First-principles data

DFT (PBE) predicts that CsRuGe in P4/nmm has a volume of 39.3 Å³ per atom.
DFT (r2SCAN) predicts that Si7P6S2 in P2/m has a volume of 25.5 Å³ per atom.
DFT (r2SCAN) predicts that LaMg3Ru2 in P6/mmm has a volume of 20.3 Å³ per atom.
Measurements on Cd2As2O7 (C2/m) find a volume of 13.55 Å³/atom (293 K, diffraction). DFT (r2SCAN) gives Cd2As2O7 in Fd-3m a volume of 10.6 Å³ per atom.
Experimentally, ZnSb2O4 (P42/mbc) has a volume of 15.28 Å³/atom (diffraction). DFT (r2SCAN) gives ZnSb2O4 in P42/mbc a volume of 15.6 Å³ per atom.
DFT (r2SCAN) predicts that W7Mo2Ge in P-4m2 has a volume of 15.8 Å³ per atom.
r²SCAN+D4 gives sulvanite-type Cu3NbTe4 a volume of 25.9 Å³ per atom.
DFT (r2SCAN) predicts that K2Cu9S7 in Imm2 has a volume of 17.3 Å³ per atom.
DFT (r2SCAN) predicts that La4In3Te in Pm-3m has a volume of 35.7 Å³ per atom.
r²SCAN+rVV10 predicts that LiSr2NI2 in P-3m1 has a volume of 26.3 Å³ per atom.
r²SCAN+U predicts that Ba5Ni3Ti2O15 in P-3m1 has a volume of 12.6 Å³ per atom.
r²SCAN+rVV10 predicts that CsCdScTe3 in Cmcm has a volume of 35.0 Å³ per atom.
DFT (r2SCAN) predicts that Pt6Pb4P in P-6m2 has a volume of 21.4 Å³ per atom.
DFT (r2SCAN) gives Nd3CuAl5 in Imma a volume of 20.8 Å³ per atom.
BEEF-vdW predicts that SmCu4Al8 in I4/mmm has a volume of 15.6 Å³ per atom.
DFT (r2SCAN) gives Ba3MgAl8 in R-3m a volume of 24.5 Å³ per atom.
r²SCAN+rVV10 predicts that Ca2Pd3Ge in R-3m has a volume of 18.4 Å³ per atom.
r²SCAN+rVV10 predicts that pyrochlore lanthanum hafnium oxide has a volume of 14.1 Å³ per atom.
r²SCAN+rVV10 gives spinel MgSc2Se4 in Fd-3m a volume of 24.7 Å³ per atom.
When K2SiO3 (P21/c) is measured, the volume is 16.80 Å³/atom (diffraction). DFT (r2SCAN) predicts that K2SiO3 (potassium metasilicate) in Cmcm has a volume of 16.5 Å³ per atom.
r²SCAN+rVV10 gives ThPSe in P4/nmm a volume of 23.2 Å³ per atom.
DFT (r2SCAN) gives TiMoRu2P2 in P21/m a volume of 13.6 Å³ per atom.
DFT (r2SCAN) predicts that Nd3Tm4Mg13 in Pmm2 has a volume of 26.0 Å³ per atom.
r²SCAN+rVV10 gives CsInS2 in C2/c a volume of 33.4 Å³ per atom.